DFT results

Sc5IrIn4 (P4/mmm), -0.5% biaxial strain in the (001) plane by PBEsol => reflectance (589 nm) 53.89 %, index of refraction n for 589 nm light 3.165, Im(ñ) at 589 nm 3.179, index of refraction n for 193 nm light 0.758, Im(ñ) at 193 nm 2.337
YIrAgAl5 (C2/m), +1% uniaxial strain along [010] by HSE06 => electronic DOS in a window of about ±0.4 eV centered on the Fermi energy 0.278 states/eV per atom, elastic strain energy 0.682 meV per atom, longitudinal stress in uniaxial tension (+) or compression (−) 1.111 GPa
Sc2FeGa4Ge2 (I4/mmm, no. 139) by HSE06 => average volume per atom 17.0 Å³/atom
C18H16N2O4 (P-1, no. 2) by r²SCAN+D3(BJ) => largest H–ligand distance in the first coordination shell 1.088 angstrom
ErAl2 (Fd-3m) by PBEsol => net magnetization 0.83 μB/atom; vs experiment: saturation moment per atom 2.37 μB (MgCu2 type (C15), 0 K)
CsLaS2 (P6_3/mmc, no. 194) by MACE-MPA-0 (machine-learned potential) => average volume per atom 33.0 Å³/atom
Gd2CN2O2 (P-3m1, no. 164) by revPBE0 => calculated band gap 5.90 eV
ScNiNO (Pmmm, no. 47) by HSE06 (remark: doubtful) => calculated band gap 2.06 eV
Sn2TiO4 (P4_2/mbc, no. 135), +1.5% uniaxial strain along [110] by DD-RSH-CAM => calculated minimum direct band gap 2.390 eV; vs experiment: Sn2TiO4 (P42/mbc): optical gap 1.5 eV (roughly, the onset of the photovoltage, at an unstated temperature, by surface photovoltage spectroscopy, on a powder)
Mg5ZnS2Te4 (P3m1, no. 156) by PET-MAD-S 1.6 (machine-learned potential) => isotropic shear modulus μ (Hill approximation) 15.96 GPa, isotropic Young's modulus in the Voigt–Reuss–Hill (VRH) scheme 42.55 GPa, elastic stiffness c11 68.91 GPa, elastic stiffness c12 29.34 GPa, elastic stiffness c13 27.35 GPa, elastic stiffness c33 75.92 GPa
ordered GaTe0.5Se0.5 (P3m1, no. 156) by BEEF-vdW => softest optical mode frequency at q = 0 (negative if unstable) 27.98 cm⁻¹
BaTiH4 (R-3m, no. 166) by MACE-MPA-0 (machine-learned potential) (remark: without LO-TO splitting) => highest phonon wavenumber at q = 0 (without LO–TO splitting) 1497 cm⁻¹